Crystal  Symmetry  System  experiment  Theory  Result
trigonal GeSi2C2Sn  P3m1  +1.6% uniaxial strain along [11-20]  -  GGA-PBEsol  DOS within ~0.4 eV of EF 0.131 states/eV per atom; strain-induced change in total energy 1.740 meV/atom; uniaxial stress (+ tensile, − compressive) 2.462 GPa
SnSiGe2  I-42d  -3% biaxial strain in the (001) plane  -  GGA-PBEsol  lowest optical phonon frequency at Γ (imaginary shown as negative) 57.46 1/cm
trigonal ZrTe2  P-3m1  -  -  DFT-LDA  bulk modulus B0 38 GPa
hcp Cu  P63/mmc  -  Cu (Fm-3m): volume = 11.81 Å³/atom (diffraction)  SevenNet-0 (machine-learned potential)  volume per atom 11.8 Å^3/atom
trigonal Ag2CuAl  P3m1  -0.8% uniaxial strain along [11-20]  -  GGA-PBEsol  lattice parameter a 2.832 Å; c lattice constant 8.683 Å; ρ 8.482 g/cm3; ⟨dNN⟩ 2.620 Å; minimum first-shell coordination distance d_min of Cu 2.519 Å; maximum distance from Cu to its first-shell neighbors 2.832 Å
hexagonal AlB2  P6/mmm  +0.75% biaxial strain in the (10-10) plane  -  WC  DOS within ~0.2 eV of EF 0.128 states/eV per atom; strain-induced change in total energy 1.453 meV/atom; mean in-plane normal stress in the tension-positive convention 3.375 GPa
orthorhombic ZrVW  Imma  -0.5% biaxial strain in the (001) plane  -  rev-vdW-DF2  DOS within ~0.2 eV of EF 1.131 states/eV per atom; strain-induced change in total energy 0.515 meV/atom; mean in-plane normal stress in the tension-positive convention -1.066 GPa
Co7NiSi8  R3  -1.5% biaxial strain in the (0001) plane  -  GGA-PBEsol  volume per atom 10.4 Å^3/atom
ScGaP2O8  P-4  +2% biaxial strain in the (001) plane  -  r2SCAN meta-GGA  electron band mass 0.67 mₑ
LiAgCl2  R-3m  -  -  LAK  computed band gap Eg 3.58 eV
trigonal GeSi5  P3m1  -  -  GGA-PBEsol  formation enthalpy 0.01 eV atom⁻¹
monoclinic TaPtTe4  P2/m  -  -  r2SCAN+rVV10  formation enthalpy -0.28 eV atom⁻¹
monoclinic ZnCd3S4  Pm  P1 order with 42% unlike pairs  -  HSE06 hybrid DFT  computed band gap Eg 2.35 eV
CuCo2Ge2  Pmma  +1.6% biaxial strain in the (100) plane  -  GGA-PBE  DOS within ~0.2 eV of EF 0.583 states/eV per atom; spin polarization around the Fermi energy -10.98 %; largest single-site spin moment (m_max) 0.410 μB; strain-induced change in total energy 6.259 meV/atom; mean in-plane normal stress in the tension-positive convention 4.752 GPa
GaAlAsSb  P3m1  -  -  PET-OMAD-S (machine-learned potential)  lowest optical phonon frequency at Γ (imaginary shown as negative) 53.03 1/cm
2H-WSe2  P63/mmc  -1.5% biaxial strain in the (0001) plane  unstrained WSe2 (P63/mmc): volume = 20.15 Å³/atom (diffraction)  PBE+D3(BJ)  volume per atom 19.4 Å^3/atom